Simulation summary

## dicobalt silicide (Pnma)
LDA results
spin moment per Co atom: 0.19 μB

## perovskite BaZrS3 (Pnma)
r2SCAN-L results
formation enthalpy: -2.08 eV atom⁻¹

## pyrophanite (MnTiO3) (R-3)
r2SCAN+D3 results
remark: D3 may have made this false; in its own antiferromagnetic order
magnetization M: 0.00 μB per atom

## B2 MgAg (Pm3̄m)
revPBE+D3 results
average volume per atom: 17.0 Å^3/atom
measured: volume = 18.00 Å³/atom (diffraction)

## Zn₂MoO₄(SeO₃) (P2₁)
revTPSS results
formation enthalpy: -1.41 eV atom⁻¹

## pyrite-type OsS2 (Pa-3)
HSE06 results
theoretical minimum direct band gap: 1.44 eV

## YCo₃B₂ (P6/mmm)
r2SCAN+D3 results
average volume per atom: 10.6 Å^3/atom
measured: volume = 11.18 Å³/atom (diffraction)

## PbFe12O19 (P63/mmc)
LDA results
average volume per atom: 8.9 Å^3/atom
measured: volume = 10.44 Å³/atom (diffraction)